We ran DFT-PBEsol on BaAuO2 (space group P63/mmc) (+3.38% shear strain between [0001] and [11-20]) (remark: without LO-TO splitting) and found that its highest Γ-point phonon frequency is 692 1/cm.
When intermetallic Mg2RuCd (space group Imm2) is calculated with DFT-HSE06, the calculated electronic band gap is 0.00 eV.
We ran DFT-r2SCAN on Lu2Si2O7 (space group C2/m) (remark: without LO-TO splitting) and found that its highest Γ-point phonon frequency is 1107 1/cm.
We ran mBEEF on TiVSn2O8 (titanium vanadium tin oxide) (space group Immm) (remark: doubtful) and found that its electron band mass is 4.39 m0.
When Nb1 Rb3 Se1 Te3 (space group R3m) ((0001) in-plane biaxial strain of +2.4%, no out-of-plane cell relaxation) is calculated with DFT-r2SCAN, the calculated electronic band gap is 1.53 eV.
We ran GFN1-xTB (tight binding) on B6N5P (space group Pmm2) and found that its volume per atom is 6.8 Å3/atom.
We ran DFT-PBEsol on SnHgS2 (tin mercury sulfide) (space group P3m1) (ε_[11-20] = +1%, uniaxial) (remark: doubtful: it relaxed to a cell whose proportions differ from the given one's by over 8%) and found that its strain energy is 0.560 meV atom⁻¹ and its longitudinal stress in uniaxial tension (+) or compression (−) is 0.671 GPa.
We ran DFT-PBEsol on La3LuNa4O4 (lanthanum lutetium sodium oxide) (space group I4mm) and found that its c33 is 15.90 GPa, its c44 is 9.36 GPa, its Poisson's ratio νH in the Hill approximation is 0.199, its longitudinal wave speed cL in a polycrystal is 3.236 km s⁻¹, its transverse wave speed cT in a polycrystalline solid is 1.984 km s⁻¹ and its elastic-constant Debye temperature TD is 217.4 K.
We ran r²SCAN+D3(BJ) on GeNH6F (space group R3m) (remark: without LO-TO splitting) and found that its highest Γ-point phonon frequency is 2987 1/cm.
We ran DFT-r2SCAN on ordered CdS0.75Te0.25 (space group Cm) (ε_[100] = -1%, uniaxial) and found that its calculated electronic band gap is 0.88 eV.
We ran HSEsol+SOC on TaRuSi (tantalum ruthenium silicide) (space group Cmcm) and found that its calculated electronic band gap is 0.00 eV. Measurements on TaRuSi (oI36, Ima2) find a band gap of 0 eV (a metal, no gap).
When intermetallic CoPd3 (space group P4/mmm) (-1% biaxial strain parallel to (001)) is calculated with DFT-PBEsol, the density of states within about 0.2 eV of the Fermi energy is 1.002 states/eV per atom, the spin polarization near EF is -50.90 %, the largest local spin magnetic moment μ_spin is 2.039 μ_B, the strain energy is 1.733 meV atom⁻¹ and the ⟨σ∥⟩ (tension positive) is -2.244 GPa. As measured, unstrained CoPd3 (alloy, Fm-3m) has an ordered moment of 2 μB (for Co, neutron diffuse scattering).